Br₄Cl₂In₂Pd in I4/mmm by rSCAN (remark: doubtful: it includes the strain energy of another functional's geometry) => formation energy -0.69 eV per atom
orthorhombic In₂O₁₂W₃ by r²SCAN => volume 18.8 Å³ per atom; vs experimental value: volume = 18.38 Å³/atom (diffraction)